DFT results

Crystal & Symmetry & Method & Longitudinal velocity of sound [km s⁻¹] & S-wave velocity V_S [km s⁻¹] & Debye temperature θ_D [K] & experiment \\
\hline
α-Ti & P63/mmc & PBE+D3 & 6.23 & 3.21 & 420 & longitudinal speed of sound 6260 m/s, or 6.26 km/s (hcp), transverse speed of sound 3182 m/s (293 K), Debye temperature 430 K (hcp) \\
rhombohedral Bi2Te3 & No. 166 & rev-vdW-DF2 & 2.65 & 1.55 & 150 & longitudinal speed of sound 2600 m/s (bulk reference value), transverse speed of sound 1.55 km/s (polycrystal, 300 K, resonant ultrasound), Debye temperature 155 K (rhombohedral) \\